Calculated properties

In8Pb3 in C2/m was studied in PET-OMAD-S (machine-learned potential) (remark: doubtful: it relaxed to a cell whose proportions differ from the given one's by over 8%; without LO-TO splitting), where its top optical phonon equals 93 cm-1.

Within r²SCAN, Ba2MgO6U in Fm-3m (under biaxial strain of +2% in the (111) plane) (remark: without LO-TO splitting) is found to have a top optical phonon of 731 cm-1. Measurements on unstrained Ba2MgO6U (Fm-3m) find a highest zone-centre phonon of 753 cm⁻¹ (powder, Raman).